Computed values

Within r2SCAN, Sb_Sn in Sn3Zr5Si (No. 193) (1 in 12) is found to have a substitutional energy of -0.54 eV.
Within HSE06, Pb_Ga (site 2 of 3) in Ga3In2ScN6 (No. 156) (8.33% Pb) (remark: doubtful) is found to have a calculated largest energy gap near the Fermi level of 0.869 eV.
Within WC, a Hg3MgS3Se(11-20) slab (No. 160) (10.4 Å film) is found to have an E_vac − E_VBM of 5.60 eV.
Within SOGGA11, Sc2GaN3 (No. 44) is found to have an orientationally averaged effective hole mass (harmonic average) of 2.840 m_e.
Ga3ZnRh4La2 (No. 115) was studied in HSE06, where its near-Fermi-level density of states (DOS, window half-width ≈ 0.4 eV) equals 0.380 states/eV per atom.
Within LDA, an In3AgLa2(11-20) slab (No. 156) (7.3 Å film) is found to have a near-Fermi-level density of states (DOS, window half-width ≈ 0.2 eV) of 0.964 states/eV per atom.
Within PBEsol, the (010) surface of Au8Ag3Al2 (Cmmm) (7.5 Å film) is found to have a near-Fermi-level density of states (DOS, window half-width ≈ 0.2 eV) of 0.335 states/eV per atom.
CoMn3Mo2 (No. 166) was studied in PET-OMat-S (machine-learned potential), where its G_Hill equals 107.5 GPa, its VRH-averaged elastic modulus E equals 281.6 GPa, its C11 equals 385.4 GPa, its C12 equals 168.0 GPa, its C13 equals 174.2 GPa and its C33 equals 417.6 GPa.
a CoZr2Ge(100) slab (No. 11) (10.1 Å film) was studied in HSE06, where its calculated bandgap equals 0.00 eV.
The (11-20) surface of CsGeBiBr6 (P312) (3.6 Å film) was studied in r2SCAN, where its calculated minimum direct band gap equals 2.870 eV.
Within mBEEF, Ge_Si (6-fold site) in MoTi2C2Si (No. 156) (1 in 8) is found to have a near-Fermi-level density of states (DOS, window half-width ≈ 0.4 eV) of 0.393 states/eV per atom.
A two-dimensional (2D) nanosheet of MoCu2Cl6 was studied in LDA, where its vacuum work function equals 5.88 eV.
a Fe3Ge(110) slab (No. 225) (4.0 Å film) was studied in PBEsol, where its vacuum work function equals 4.62 eV.
Within r2SCAN, neutral Sr_Zn in Zn2Mg2Sr (No. 139) (25-atom cell) is found to have an avg. 1NN radial relaxation around the defect (+ outward, − inward) of 0.267 Å and a maximum host-atom displacement Δr_max of 0.744 Å.
CrCoAs2 (No. 31) was studied in r2SCAN, where its net magnetic moment μ equals 0.84 Bohr magnetons per atom.
Within BEEF-vdW, the (11-20) surface of ScHf2Zr4 (R-3m) (7.9 Å film) is found to have a vacuum work function of 3.35 eV.
Ga2Ru2La2C (No. 12) was studied in r2SCAN, where its unit-cell edge length a equals 11.51 Å, its b equals 4.275 Å, its unit-cell parameter c equals 7.438 Å, its ρ_calc equals 7.493 g cm⁻³, its ⟨dNN⟩ equals 2.312 Å and its β (conventional cell) equals 130.1 degrees.
Within PBEsol, neutral V_Zn in Zn4ScLa (No. 216) (24-atom cell, from the pure elements) is found to have a defect formation enthalpy ΔHf of 1.42 eV.
D024 Pt3Zr (No. 194) was studied in r2SCAN, where its unit-cell edge length a equals 5.688 Å and its unit-cell parameter c equals 9.296 Å. In experiments on it, a = 5.624, c = 9.213 Å (Ni3Ti type (D0_24)).
Within r2SCAN, As_Al (6-fold site) in Al3Cu2 (No. 164) (1 in 18) is found to have a near-Fermi-level density of states (DOS, window half-width ≈ 0.4 eV) of 0.227 states/eV per atom.
AlRuNbMg (No. 216) was studied in PET-MAD-S 1.6 (machine-learned potential), where its G_Hill equals 64.54 GPa, its VRH-averaged elastic modulus E equals 170.1 GPa, its C11 equals 212.0 GPa, its C12 equals 127.3 GPa, its C44 equals 85.58 GPa and its isotropic Poisson ratio (VRH) equals 0.318.
Within HSE06, a MgCa4(110) slab (No. 114) (5.0 Å film) is found to have a vacuum work function of 2.69 eV.
SnAsSe3 (No. 160) was studied in r²SCAN+D3(BJ), where its unit-cell edge length a equals 3.856 Å, its unit-cell parameter c equals 28.34 Å, its ρ_calc equals 5.878 g cm⁻³, its ⟨dNN⟩ equals 2.704 Å and its mean interlayer d-spacing equals 9.447 Å.
Neutral Ni_i in NiHfGe (No. 216) (24-atom cell) was studied in r2SCAN, where its calculated HOMO-LUMO energy gap ΔEHL equals 0.000 eV.